Benchmark for CaC2-I (I4/mmm)

Highest zone-center phonon (calculated without LO-TO splitting). Calculations give 1861 cm⁻¹ with DFT-PBE and 1862 cm⁻¹ with DFT-PBEsol. Measurements give 1858 cm⁻¹ (Raman).

Density. Calculations give 2.194 g/cm³ with DFT-PBE, 2.216 g/cm³ with DFT-r2SCAN and 2.15 g/cm³ with B3LYP. In the lab it is 2.22 g/cm³ (C11 tetragonal), 2.21 g/cm³ (tetragonal) and 2.2 g/cm³ (298 K).

Lattice constant a. Calculations give 3.872 Å with DFT-r2SCAN and 3.895 Å with DFT-PBE. Experiment gives 3.87 Å (C11 tetragonal).

Formation energy. Calculations give -0.068 eV/atom with SevenNet-l3i5 (machine-learned potential), 0.167 eV/atom with DFT (LDA), -0.067 eV/atom with DFT-PBE, -0.213 eV/atom with DFT-r2SCAN, -0.186 eV/atom with SCAN, -0.253 eV/atom with optB88-vdW, -0.114 eV/atom with rev-vdW-DF2, -0.232 eV/atom with B3LYP, 0.072 eV/atom with DFT-PBEsol, 0.068 eV/atom with PET-OMAD-S (machine-learned potential), -0.185 eV/atom with r²SCAN+rVV10 and -0.078 eV/atom with MACE-MPA-0 (machine-learned potential). Measurements give -59.8 kJ/mol, or -0.207 eV/atom (formation enthalpy, C11, 298 K) and -62.7 kJ/mol, or -0.217 eV/atom (formation enthalpy, 298 K).

Lattice constant c. Calculations give 6.398 Å with DFT-PBE and 6.406 Å with DFT-r2SCAN. In the lab it is 6.383 Å (tetragonal), 6.37 Å (C11 tetragonal), 6.38 Å (I, tetragonal) and 6.401 Å (powder, diffraction).